Simulation summary

formula, symmetry, case, theory, result, lab value
monoclinic VPtGeSi, Pm, -3% biaxial strain in the (001) plane, DFT (PBEsol), a-axis lattice constant 5.542 Å; cell parameter along the b axis 3.163 Å; length of lattice vector c 6.598 Å; D_calc 9.957 g/cc; average nearest-neighbor distance 2.444 Å; shortest Pt–neighbor distance in the first coordination shell 2.354 Å, -
rhombohedral sodium lithium niobium oxide NaLiNb2O6, R3, -, DFT (PBE), a-axis lattice constant 5.393 Å; length of lattice vector c 14.01 Å; D_calc 4.402 g/cc; average nearest-neighbor distance 1.960 Å; shortest Na–neighbor distance in the first coordination shell 2.329 Å; longest center-to-vertex distance in the Na coordination polyhedron 2.519 Å, -
Cd3Sn2MgO6, P4mm, at 6 GPa, rVV10, a-axis lattice constant 4.053 Å; length of lattice vector c 10.66 Å; D_calc 6.593 g/cc; average nearest-neighbor distance 2.199 Å; shortest Cd–neighbor distance in the first coordination shell 2.185 Å; ΔV/V0 -13.40 %, -
antimony tritelluride, -, sheet, DFT (PBE), a-axis lattice constant 4.301 Å; average nearest-neighbor distance 3.047 Å; vertical height h between the lowest and highest atoms 7.401 Å; shortest Sb–neighbor distance in the first coordination shell 3.012 Å; longest center-to-vertex distance in the Sb coordination polyhedron 3.186 Å, -
LiInPCl, P-6m2, -, DFT (PBE), a-axis lattice constant 5.037 Å; length of lattice vector c 4.917 Å; D_calc 2.892 g/cc; average nearest-neighbor distance 2.458 Å, -
rhombohedral Au2O3I, R-3m, -, DFT (PBEsol), a-axis lattice constant 6.719 Å; length of lattice vector c 15.60 Å; D_calc 9.291 g/cc; average nearest-neighbor distance 2.201 Å; shortest O–neighbor distance in the first coordination shell 2.029 Å; longest center-to-vertex distance in the O coordination polyhedron 2.245 Å, -
orthorhombic tantalum tungsten sulfide Ta3WS8, Imm2, -2.4% biaxial strain in the (010) plane, PBE+D3(BJ), a-axis lattice constant 3.190 Å; cell parameter along the b axis 23.63 Å; length of lattice vector c 5.528 Å; D_calc 7.838 g/cc; average nearest-neighbor distance 2.428 Å; shortest S–neighbor distance in the first coordination shell 2.409 Å, -
TaNbW2O8, Pm, +3% uniaxial strain along [001], r2SCAN meta-GGA, a-axis lattice constant 4.859 Å; cell parameter along the b axis 2.759 Å; length of lattice vector c 10.24 Å; D_calc 9.313 g/cc; average nearest-neighbor distance 1.989 Å; shortest Nb–neighbor distance in the first coordination shell 2.025 Å, -
orthorhombic Hf3SiO8, Immm, Imm2 order, r2SCAN meta-GGA, a-axis lattice constant 6.175 Å; cell parameter along the b axis 6.627 Å; length of lattice vector c 6.563 Å; D_calc 8.552 g/cc; average nearest-neighbor distance 1.908 Å, -
monoclinic SnZn2SiO6, P21/c, -, r2SCAN meta-GGA, a-axis lattice constant 5.048 Å; cell parameter along the b axis 5.132 Å; length of lattice vector c 8.941 Å; D_calc 6.454 g/cc; average nearest-neighbor distance 1.868 Å; conventional unit cell angle β 123.9 °, -
hexagonal palladium iridium germanide PdIrGe, P63/mmc, -, DFT (PBEsol), a-axis lattice constant 4.228 Å; length of lattice vector c 5.543 Å; D_calc 14.37 g/cc; average nearest-neighbor distance 2.551 Å; shortest Pd–neighbor distance in the first coordination shell 2.441 Å; longest center-to-vertex distance in the Pd coordination polyhedron 2.441 Å, -
tetragonal Pt-Cu-Al compound Pt4CuAl10, I4/mmm, +2.4% uniaxial strain along [110], DFT (PBE), a-axis lattice constant 4.206 Å; length of lattice vector c 29.45 Å; D_calc 7.103 g/cc; average nearest-neighbor distance 2.562 Å; shortest Pt–neighbor distance in the first coordination shell 2.568 Å; longest center-to-vertex distance in the Pt coordination polyhedron 2.580 Å, -
monoclinic PtCoGeSi, P21, -1.2% uniaxial strain along [100], DFT (PBE), a-axis lattice constant 4.820 Å; cell parameter along the b axis 4.601 Å; length of lattice vector c 5.051 Å; D_calc 10.65 g/cc; average nearest-neighbor distance 2.398 Å; shortest Pt–neighbor distance in the first coordination shell 2.390 Å, -
orthorhombic titanium nickel silicide TiNiSi4, F222, at 10 GPa, DFT (PBEsol), a-axis lattice constant 4.539 Å; cell parameter along the b axis 7.700 Å; length of lattice vector c 8.412 Å; D_calc 4.945 g/cc; average nearest-neighbor distance 2.472 Å; shortest Si–neighbor distance in the first coordination shell 2.468 Å, -
alpha-pentatantalum trisilicide, I4/mcm, -, DFT-LDA, a-axis lattice constant 6.477 Å; length of lattice vector c 11.76 Å; D_calc 13.32 g/cc; average nearest-neighbor distance 2.540 Å; shortest Si–neighbor distance in the first coordination shell 2.388 Å; longest center-to-vertex distance in the Si coordination polyhedron 2.939 Å, "a = 9.862, c = 5.05 Å (W5Si3 type (D8m)), density = 13.1 g/cm³ (α)"
LaYO3, P-3m1, -, DFT-LDA, a-axis lattice constant 3.762 Å; length of lattice vector c 11.60 Å; D_calc 6.442 g/cc; average nearest-neighbor distance 2.320 Å; shortest O–neighbor distance in the first coordination shell 2.237 Å; longest center-to-vertex distance in the O coordination polyhedron 2.862 Å, -
orthorhombic Zr4O7S, Pmm2, -, DFT (PBEsol), a-axis lattice constant 3.487 Å; cell parameter along the b axis 3.749 Å; length of lattice vector c 12.02 Å; D_calc 5.380 g/cc; average nearest-neighbor distance 2.074 Å, -
cubic perovskite strontium zirconium oxide, -, -, DFT (PBE), a-axis lattice constant 4.165 Å; D_calc 5.214 g/cc; average nearest-neighbor distance 2.255 Å, "a = 4.154 Å (cubic perovskite), density = 5.48 g/cm³ (cubic, theoretical density)"
orthorhombic Ti-Ta-Ru-Al compound TiTaRuAl, Pmmm, -, DFT (PBEsol), a-axis lattice constant 3.243 Å; cell parameter along the b axis 4.266 Å; length of lattice vector c 4.377 Å; D_calc 9.784 g/cc; average nearest-neighbor distance 2.680 Å, -
rhombohedral Zn2NCl, R3m, -2% biaxial strain in the (0001) plane, PBE+D3(BJ), a-axis lattice constant 3.374 Å; length of lattice vector c 19.49 Å; D_calc 4.672 g/cc; average nearest-neighbor distance 2.036 Å; shortest Cl–neighbor distance in the first coordination shell 2.419 Å; longest center-to-vertex distance in the Cl coordination polyhedron 2.419 Å, -
monoclinic Pt2GeSi, P21/m, +1.5% biaxial strain in the (010) plane, DFT (PBEsol), a-axis lattice constant 5.745 Å; cell parameter along the b axis 3.577 Å; length of lattice vector c 6.141 Å; D_calc 12.92 g/cc; average nearest-neighbor distance 2.454 Å; shortest Si–neighbor distance in the first coordination shell 2.421 Å, -
monoclinic Zn2CdSSe2, Cm, -, DFT (PBE), a-axis lattice constant 13.57 Å; cell parameter along the b axis 4.065 Å; length of lattice vector c 5.797 Å; D_calc 4.966 g/cc; average nearest-neighbor distance 2.440 Å; conventional unit cell angle β 115.0 °, -
rhombohedral lithium silver tantalum oxide LiAgTa2O6, R3, -, DFT (PBEsol), a-axis lattice constant 5.344 Å; length of lattice vector c 13.84 Å; D_calc 8.334 g/cc; average nearest-neighbor distance 1.998 Å, -
TaTiRu3Co3, P4mm, -3% biaxial strain in the (001) plane, r2SCAN meta-GGA, a-axis lattice constant 3.612 Å; length of lattice vector c 7.727 Å; D_calc 11.67 g/cc; average nearest-neighbor distance 2.545 Å; shortest Co–neighbor distance in the first coordination shell 2.529 Å; longest center-to-vertex distance in the Co coordination polyhedron 2.683 Å, -
tetragonal In2PAs, P-4m2, +2.4% biaxial strain in the (001) plane, DFT (PBEsol), a-axis lattice constant 4.333 Å; length of lattice vector c 5.820 Å; D_calc 5.098 g/cc; average nearest-neighbor distance 2.596 Å; shortest As–neighbor distance in the first coordination shell 2.638 Å; longest center-to-vertex distance in the As coordination polyhedron 2.638 Å, -
SrCaTi2O6, P4mm, -, r2SCAN meta-GGA, a-axis lattice constant 3.883 Å; length of lattice vector c 7.795 Å; D_calc 4.512 g/cc; average nearest-neighbor distance 2.067 Å, -
tetragonal In2PSb, P-4m2, -, r2SCAN meta-GGA, a-axis lattice constant 4.399 Å; length of lattice vector c 6.247 Å; D_calc 5.253 g/cc; average nearest-neighbor distance 2.656 Å, -
monoclinic silver copper aluminum oxide AgCu2Al3O6, C2/m, -0.5% biaxial strain in the (001) plane, DFT (PBEsol), a-axis lattice constant 14.15 Å; cell parameter along the b axis 2.847 Å; length of lattice vector c 6.699 Å; D_calc 5.583 g/cc; average nearest-neighbor distance 1.887 Å; shortest Al–neighbor distance in the first coordination shell 1.866 Å, -
rhombohedral Pb2SSe, R-3m, -, DFT (PBEsol), a-axis lattice constant 4.245 Å; length of lattice vector c 20.79 Å; D_calc 8.068 g/cc; average nearest-neighbor distance 2.982 Å, -
tetragonal sodium copper oxide NaCuO, I4/mmm, -, DFT (PBEsol), a-axis lattice constant 8.749 Å; length of lattice vector c 4.690 Å; D_calc 3.794 g/cc; average nearest-neighbor distance 2.003 Å; shortest Na–neighbor distance in the first coordination shell 2.360 Å; longest center-to-vertex distance in the Na coordination polyhedron 2.360 Å, "a = 8.861, c = 4.666 Å (diffraction)"
cotunnite HfO2, Pnma, +2% biaxial strain in the (010) plane, DFT (PBE), a-axis lattice constant 5.664 Å; cell parameter along the b axis 3.280 Å; length of lattice vector c 6.634 Å; D_calc 11.34 g/cc; average nearest-neighbor distance 2.159 Å; shortest Hf–neighbor distance in the first coordination shell 2.141 Å, "unstrained HfO2 (tetragonal, P42/nmc): density = 10010 kg/m³"
trigonal indium gallium sulfide InGa3S4, P3m1, +1% biaxial strain in the (0001) plane, r2SCAN+D3(BJ), a-axis lattice constant 3.679 Å; length of lattice vector c 15.67 Å; D_calc 4.089 g/cc; average nearest-neighbor distance 2.388 Å; shortest Ga–neighbor distance in the first coordination shell 2.354 Å; longest center-to-vertex distance in the Ga coordination polyhedron 2.615 Å, -